We ran SevenNet-l3i5 (machine-learned potential) on Mg4TaNbN6 (Cm) and found that its V/N is 14 Å³ per atom.
We ran PBEsol on BiAl₂LiO₆ (R3) and found that its single-crystal elastic constant C44 is 78.26 GPa, its highest phonon frequency at q = 0 for the cell used in the calculation is 689.6 cm-1, its Poisson's ratio (Voigt–Reuss–Hill average) is 0.260, its v_L (polycrystal) is 6.634 km s⁻¹, its transverse wave speed c_T in a polycrystalline solid is 3.780 km s⁻¹ and its Debye temperature from elastic wave velocities is 580.7 K.
We ran LDA on NiCo₃Zr₈ (P422) and found that its density of states within about 0.4 eV of the Fermi energy is 1.193 states/eV per atom.
When Ag2NaLiZn2Se4 (C222) is calculated with PBEsol, the E_f is -0.4 eV/atom.
We ran r²SCAN on NiCaF₆ (R3̄) (uniaxial [11̄00] strain of +4.5%, laterally clamped) (remark: without LO-TO splitting) and found that its ω_max(Γ) is 638 cm-1.
We ran r²SCAN on SnInAlSrO₆ (R3) and found that its crystallographic density D_x is 5.111 g/cm3, its avg. NN distance r_NN is 2.035 angstrom, its unit cell dimension a is 5.312 angstrom, its c is 17.71 angstrom, its avg. distance from In to its 6 NNs is 2.186 angstrom and its avg. distance from Al to its 6 NNs is 1.956 angstrom.
We ran vdW-DF-cx on ZrMgNa₂Se₄ (P2/m) (under biaxial strain of +0.5% in the (010) plane) and found that its calculated E_g (direct) is 0.692 eV.
We ran r2SCAN+D3(BJ) on Ta₂CSi (Pmc2₁) and found that its density of states within about 0.2 eV of the Fermi energy is 0.279 states/eV per atom.
When spinel trisilicon tetranitride ((111) biaxial strain, ε_∥ = +3%, ε_⊥ = 0) is calculated with r²SCAN (remark: without LO-TO splitting), the ω_max(Γ) is 908 cm-1. In the lab, unstrained Si3N4 (P63/m) shows a highest zone-centre phonon of 1047 cm⁻¹ (Raman).
When ZnCd₂S₂Te (I4̄m2) is calculated with SevenNet-l3i5 (machine-learned potential), the bulk modulus K is 50 GPa.
We ran PBEsol on LaRhP (I41md) (-1.6% uniaxial strain along [110]) and found that its V/N is 20 Å³ per atom.
We ran revPBE0 on CrCoO₃ (R3̄) and found that its V/N is 9 Å³ per atom.
When AlNbO4 (P21/c) is calculated with SevenNet-0 (machine-learned potential) (remark: without LO-TO splitting), the ω_max(Γ) is 814 cm-1.
We ran HISS on Cu₃HfS₄ (P4̄3m) and found that its density of states within about 0.2 eV of the Fermi energy is 0.867 states/eV per atom.
When Ga₃Co₂Ir (P4/mmm) is calculated with r²SCAN, the V/N is 12 Å³ per atom.
When MoTa₃Si₂ (Fmm2) is calculated with PBEsol, the E_f is -0.5 eV/atom.